| Formula | Symmetry | Case | Method | Remark | Result | observed |
|---|---|---|---|---|---|---|
| trigonal GeSb4Te7 | - | - | DFT (PBEsol) | - | calculated ε(lowest unoccupied) − ε(highest occupied) 0.079 eV | - |
| marcasite-type RuTe2 | Pnnm | Bi_Ru, 1-in-8 replacement | WC | doubtful: it includes the strain energy of another functional's geometry | energy of substitution 2.65 eV | - |
| tantalum tungsten oxide TaWO4 | I4_1md | (110) surface plane, 9.8 Å thin film | DFT (PBE) | - | calculated electronic band gap 0.00 eV | - |
| beta-Sn3N4 | P63/m | (0001) surface, 5.2 Å film | PET-OMat-S (machine-learned potential) | - | surface energy σ 1.54 J/m^2 | - |
| scandium chloride ScCl3 | R-3 | - | DFT-LDA | - | atomic volume 23.4 Å3/atom | volume 26.11 Å³/atom (293 K, diffraction) |
| P2 S8 Zn3 | P-4n2 | Al_Zn (site 2 of 2), 1-in-6 replacement | DFT (PBEsol) | - | energy of substitution 0.85 eV | - |
| titanium iridium oxide TiIrO4 | Cmmm | (100) surface plane, 9.6 Å thin film | DFT (PBEsol) | - | mean nearest-neighbour distance 1.922 Å; film thickness (nucleus to nucleus) 8.790 Å; shortest interatomic contact 1.845 Å | - |
| ordered Si0.5Ge0.5 | Pmna | Ge_i×, 32-atom supercell at -3% equibiaxial strain parallel to (001), Ge-rich growth conditions | PET-MAD-S 1.6 (machine-learned potential) | - | E_f 4.68 eV | - |
| rhombohedral Bi2Se3 | R-3m | sheet, 3 layers | r²SCAN+D3(BJ) | - | cleaving energy 0.32 J/m^2 | - |
| Bi1 Sb3 Te6 | Pm | atomically thin sheet, 2 ML | LAK | - | EA 4.08 eV | - |
| δ-TiH2 | - | Sn_Ti, 1-in-16 replacement | PET-OMat-S (machine-learned potential) | - | energy of substitution 3.81 eV | - |
| sodium gold oxide NaAuO2 | C2/m | (100) surface plane, 6.0 Å thin film | DFT-LDA | - | E_vac − E_VBM 6.01 eV | - |
| ordered Sn0.25Ge0.125Si0.625 | Cm | V_Si× (site 3 of 3), 32-atom supercell, elemental reference states | AM05 | doubtful: it includes the strain energy of another functional's geometry | E_f 2.03 eV | - |
| intermetallic Au9Cd3Sn2Pb | R3 | - | revPBE | - | calculated electronic band gap 0.00 eV | - |
| indium gallium aluminum oxide InGa2AlO6 | R3 | V_Ga× (site 1 of 2), supercell size: 40 atoms | DFT (PBEsol) | - | net μ_spin per cell 3 μB; largest single-site spin moment (m_max) 0.381 μB | - |
| F1 H1 Na2(110) slab | P4/mmm | 7.0 Å thin film | PBEsol+D3(BJ) | - | EA 0.70 eV | - |
| La3Si2N3O4 | Immm | F substituting for O (next to 5 La and 1 Si), 12.5% F | DFT (PBEsol) | - | calculated width of the largest electronic gap close to E_F 0.883 eV; calculated ε(lowest unoccupied) − ε(highest occupied) 0.000 eV | - |
| O10 Sb2 Ta1 V1 | Cm | - | MACE-MPA-0 (machine-learned potential) | - | atomic volume 13.7 Å3/atom | - |
| magnesium oxide MgO | - | F_i×, Mg-rich limit, 54-atom supercell | AM05 | doubtful: it includes the strain energy of another functional's geometry | E_f 2.83 eV | - |
| α-MnS(001) slab | - | 10.2 Å thin film | DFT (PBE) | not the ground state | mean nearest-neighbour distance 2.531 Å; film thickness (nucleus to nucleus) 8.002 Å; shortest interatomic contact 2.503 Å | - |
| rhodium silicide Rh3Si2 | P-3m1 | (0001) surface plane, 5.0 Å thin film | DFT (PBEsol) | - | mean nearest-neighbour distance 2.388 Å; film thickness (nucleus to nucleus) 3.088 Å; shortest interatomic contact 2.364 Å | - |
| niobium tungsten molybdenum sulfide Nb2W2MoS10 | Cm | atomically thin sheet, 2 ML | DFT-LDA | - | N(E) within ~0.2 eV of E_F 0.360 states/eV per atom | - |
| GeSb2Te4 | R-3m | (10-11) surface, 11.0 Å film | WC | doubtful: it includes the strain energy of another functional's geometry | surface energy σ 0.41 J/m^2 | - |
| intermetallic Mn2ZnAl | P4/mmm | - | PET-OMat-S (machine-learned potential) | - | atomic volume 13.4 Å3/atom | - |
| ordered Al0.5Ga0.5H3 | Imma | - | DFT (PBE) | - | direction-averaged hole mass m_h (harmonic mean) 0.545 mₑ; isotropic shear modulus μ (Hill approximation) 29.95 GPa; VRH Young's modulus 68.72 GPa; maximum zone-centre vibrational frequency of the computational cell 1822 cm⁻¹; mixing enthalpy with respect to Fd-3m AlH3 and Fd-3m GaH3 12.47 meV atom⁻¹ | - |
| intermetallic MgIn3(100) slab | I4/mmm | 11.5 Å thin film | DFT (PBE) | - | N(E) within ~0.2 eV of E_F 0.402 states/eV per atom | - |
| indium gallium aluminum nitride In2GaAlN4 | I-4 | Si_In (site 2 of 2), 1-in-8 replacement | DFT (PBEsol) | - | unit-cell edge length a 4.694 Å; lattice constant c 9.209 Å; mean dopant-site bond length (CN = 4) 1.815 Å; atomic volume change ΔΩ/Ω_0 -2.350 % | - |
| rubidium sodium magnesium fluoride RbNa3Mg4F12 | Im-3m | - | SevenNet-0 (machine-learned potential) | doubtful: the cell and its end members may not have kept one structure | mixing enthalpy with respect to Pm-3m RbMgF3 and Pm-3m NaMgF3 1.974 meV atom⁻¹ | - |
| stishovite (SiO2) | P4_2/mnm | V_Si×, supercell size: 24 atoms | DFT (PBE) | doubtful: the moment doesn't fit the electron count, so bands are partly filled on this k-mesh | net μ_spin per cell 3.147 μB; largest single-site spin moment (m_max) 0.332 μB | - |
| Hf3 S3 Se2 Te1 | - | atomically thin sheet | DFT-LDA | doubtful: it includes the strain energy of another functional's geometry | mixing energy relative to isostructural Hf3Se5Te and Hf3S5Te sheets -0.834 meV atom⁻¹ | - |
| Nb3Cr3Ga2 | R32 | - | DFT (PBE) | - | calculated electronic band gap 0.00 eV | - |
| ordered Ge0.5Si0.5O2(100) slab | C2/m | 8.7 Å thin film | DFT (r2SCAN) | - | surface energy σ 1.93 J/m^2 | - |